Calculated properties

ordered AlAs0.75Sb0.25 (space group No. 25), +1% equibiaxial strain in (001), other strain components zero
functional: MS1
energy relative to the unstrained cell: 2.319 meV/atom
mean in-plane stress, positive in tension: 1.505 GPa

ordered Mg0.5Cd0.5S0.5Se0.5 (space group No. 156), -1.5% equibiaxial strain in (0001), other strain components zero
functional: DFT (LDA)
energy relative to the unstrained cell: 4.866 meV/atom
mean in-plane stress, positive in tension: -2.108 GPa

ordered Ca2SnTe1.5Se1.5 (space group No. 12)
functional: PET-OMat-S (machine-learned potential)
transverse speed of sound in a polycrystal: 2.287 km/s
elastic Debye temperature: 242.9 K

Pb4CGe3 (space group No. 115), ε_biax = -1.5% in the (001) plane
functional: LAK
density of states within about 0.2 eV of the Fermi level: 0.214 states/eV per atom

NaAu3ZrTe4 (space group P-43m)
functional: DFT-r2SCAN
lattice constant a: 6.549 Å
density: 7.188 g/cm³
mean distance to the nearest neighbour: 2.785 Å

ordered In0.625Ga0.375As (space group No. 160)
functional: PET-OMAD-S (machine-learned potential)
mean lattice thermal conductivity at 300 K: 10.73 W/(m K)
lattice thermal conductivity across the c axis at 300 K: 11.75 W/(m K)
lattice thermal conductivity along the c axis at 300 K: 8.703 W/(m K)
mean lattice thermal conductivity at 300 K with a single isotope of each element: 10.78 W/(m K)

Co4Si (space group I4/m), -1% uniaxial strain along [001]
functional: DFT-HSE06
density of states within about 0.2 eV of the Fermi level: 0.232 states/eV per atom
spin polarisation near the Fermi level: 16.13 %
largest spin moment on one atom: 1.821 μB
energy relative to the unstrained cell: 0.440 meV/atom
uniaxial stress, positive in tension: -1.038 GPa

Fr2Na3Br5 (space group No. 12)
functional: PET-MAD-S 1.6 (machine-learned potential)
volume: 36 Å³/atom

Rb3ClBr2 (space group No. 164)
functional: DFT-PBEsol
volume: 38 Å³/atom

indium(II) telluride (space group No. 166)
functional: r2SCAN+D3(BJ)
calculated smallest direct gap: 0.682 eV
observed: InTe (tetragonal TlSe-type, I4/mcm): band gap 0.4 eV (77 K, scanning tunnelling spectroscopy)

nickel tungsten oxide (space group No. 13)
functional: BLYP+U
remark: not the ground state
largest spin moment on one atom: 1.776 μB
observed: ordered moment 2.25 μB (for Ni, by neutron diffraction, on a single crystal)

ordered Al0.5Ga0.5P0.75As0.25 (space group No. 156)
functional: HISS+SOC
calculated smallest direct gap: 2.518 eV

ordered Mg0.25Cd0.25Zn0.5S (space group No. 121), uniaxially strained by -1.5% along [110]
functional: DD-PBE0
calculated smallest direct gap: 3.480 eV

SrLuAgSe3 (space group C2/m)
functional: DSH
calculated band gap: 2.0 eV

YSc2GaN4 (space group No. 65), ε_biax = -2.4% in the (001) plane
functional: DFT-PBEsol
energy relative to the unstrained cell: 17.50 meV/atom
mean in-plane stress, positive in tension: -10.14 GPa

ordered HgGe0.5Si0.5As2 (space group No. 82)
functional: r2SCAN+rVV10+SOC
volume: 24 Å³/atom

iron monoaluminide (space group No. 74), pressure: 2 GPa
functional: TPSS
density of states within about 0.2 eV of the Fermi level: 0.756 states/eV per atom
mean Fermi velocity: 2.988 10⁵ m/s
spin polarisation near the Fermi level: -50.48 %
largest spin moment on one atom: 1.990 μB
observed: FeAl (Pm-3m) at ambient pressure: ordered moment 0 μB (for Fe)

LiH4WNS4 (space group No. 82)
functional: GW (G₀W₀@r2SCAN)
calculated band gap: 3.7 eV

Li2RaSiS4 (space group No. 121)
functional: DFT-r2SCAN
remark: without LO-TO splitting
highest zone-center phonon frequency: 506 cm-1

Si4GeC3 (space group No. 215)
functional: DFT-PBEsol
volume: 13 Å³/atom

orthorhombic tridymite (SiO2) (space group C2221), +2% biaxial strain in the (100) plane
functional: DFT-r2SCAN
volume: 16 Å³/atom
observed: unstrained SiO2 (C2221): volume 15.08 Å³/atom (diffraction)

SnSTe (space group No. 186), uniaxially strained by +1% along [1-100]
functional: HSE06+D3(BJ)
calculated band gap: 0.0 eV

BAl2P2As (space group No. 156)
functional: DFT-r2SCAN
density: 3.043 g/cm³
mean distance to the nearest neighbour: 2.225 Å
lattice constant a: 3.704 Å
lattice constant c: 9.258 Å
mean distance from the B site to its 4 nearest neighbours: 2.186 Å

ScTiZr6Cu4 (space group No. 107), ε_biax = +2.4% in the (001) plane
functional: BEEF-vdW
density of states within about 0.4 eV of the Fermi level: 0.810 states/eV per atom